crystal; symmetry; case; functional; remark; result; experiment
Ge3 O8 Si1; C2; under biaxial strain of +2% in the (001) plane; GW (G₀W₀@PBE); -; theoretical direct band gap 6.743 eV; -
α-nickel sulphide; P6_3/mmc; under biaxial strain of +1% in the (0001) plane; MACE-MPA-0 (machine-learned potential); -; V/N 13.6 Å^3/atom; unstrained NiS (P63/mmc): volume 13.60 Å³/atom (diffraction)
Sr2ZrTiO6; P4/mmm; -; SevenNet-l3i5 (machine-learned potential); -; stiffness matrix element C44 79.44 GPa; -
CsGeI2Br; Pmmm; -0.8% biaxial strain in the (001) plane; PBEsol; -; "lattice constant a 4.298 Å; lattice parameter b 5.417 Å; unit cell dimension c 7.990 Å; ρ 4.813 g/cc; average nearest-neighbour interatomic distance 3.071 Å; minimum first-shell coordination distance d_min of I 2.994 Å"; -
Ca1 Hf1 O6 Pb1 Ti1; Pm; under 3 GPa; PBEsol; doubtful: the cells may differ in a second way, such as a distortion that only some of them made, so their differences needn't come from the stated change; electron effective mass 1.31 m0; -
In2Al2AsSb3; Pmm2; -; r²SCAN; -; V/N 30.4 Å^3/atom; -
In2GaSb3; Pm; -; PET-OMat-S (machine-learned potential); -; V/N 34.3 Å^3/atom; -
InGa2P3; Imm2; at 2 GPa; PBEsol; -; "longest Ga bond length in the first coordination shell 2.354 Å; relative volume change -2.389 %"; -
Nb2 Si6 Ti1; C222; -; SCAN; -; density of states within about 0.2 eV of the Fermi energy 0.238 states/eV per atom; -
Br3 K1 Sr1; P4/mbm; -; r²SCAN; doubtful; hole eff. mass (directional harmonic avg.) 1.506 m0; -
2H-tungsten(IV) telluride; P6_3/mmc; +1.5% axial strain along [1-100] at fixed cross-section; rVV10; -; "strain energy per atom 2.200 meV/atom; applied uniaxial stress (σ > 0 for tension) 1.743 GPa"; -
Tb2MnNiO6; P21/c; -; PBE+U; -; "lattice constant a 5.286 Å; lattice parameter b 5.600 Å; unit cell dimension c 9.218 Å; cell angle beta (conventional cell) 124.6 degrees"; a = 5.27 Å (polycrystal, 295 K, powder X-ray Rietveld refinement in P21/n, on the paper's own axes)